Computed values

- triclinic ordered Ba₂Cu₂Te₀.₅S₀.₅Se₂ [#2]: r2SCAN meta-GGA mean electron mass 0.30 m_e
- monoclinic ordered ZrPtSi₀.₂₅Ge₀.₇₅ [#6]: HISS density of states within about 0.4 eV of the Fermi level 0.117 states/eV per atom
- enargite-type Cu₃PSe₄, -3% biaxial strain in the (001) plane: PBE0-1/3 computed band gap 2.48 eV; vs experimental value: unstrained Cu3PSe4 (Pmn21): band gap 1.35 eV (optical band gap)
- monoclinic Ge₃Se₄ [#12], +1.6% biaxial strain in the (010) plane, other dimensions held: DFT-LDA density of states within about 0.2 eV of the Fermi level 0.386 states/eV per atom